Calculated properties

With r2SCAN meta-GGA, we obtain for HfWSi (Fmmm) a volume of 16 Å³/atom. When MoO3 (Pnma) is measured, the volume is 12.69 Å³/atom (diffraction). With GGA-PBEsol, we obtain for orthorhombic MoO₃ (Pbcm) a volume of 14 Å³/atom. With SevenNet-0 (machine-learned potential), we obtain for tetragonal Sr₂AlO₄ (I4/mmm) a volume of 13 Å³/atom. Calculations on tetragonal SrAlAgSn₂ (I4̄m2) with WC (remark: doubtful: it relaxed to a cell whose proportions differ from the given one's by over 8%) yield a volume of 25 Å³/atom. With r2SCAN meta-GGA, we obtain for AlSF (P4/nmm) a volume of 14 Å³/atom. Calculations on Sr4SnAs (Cmcm) with GGA-PBEsol yield a volume of 34 Å³/atom. Calculations on tetragonal SnC₅Si₂ (I4̄) with GGA-PBEsol yield a volume of 10 Å³/atom. With DFT-LDA, we obtain for trigonal ordered In₀.₅Ga₀.₅Sb (P3m1) a volume of 31 Å³/atom. As measured, unstrained GaN (P63mc) has a volume of 11.52 Å³/atom (diffraction). Calculations on wurtzite GaN (P6₃mc) (under uniaxial strain of +2.4% in the [11̄00] direction) with r2SCAN meta-GGA yield a volume of 12 Å³/atom. With PET-MAD-S 1.6 (machine-learned potential), we obtain for BaZr2As2 (I4/mmm) a volume of 26 Å³/atom. Calculations on rhombohedral ScSb₃Se₂Te₄ (R3m) with BEEF-vdW yield a volume of 32 Å³/atom. With DFT-LDA, we obtain for rhombohedral Lu₂YAlO₆ (R3̄) a volume of 12 Å³/atom.